How well do first-principles methods describe C4H6ClN3O5 (Pca21)?

Volume
- calculated, r2SCAN+rVV10: 9.69 Å³/atom
- experiment: 9.95 Å³/atom (100 K, diffraction)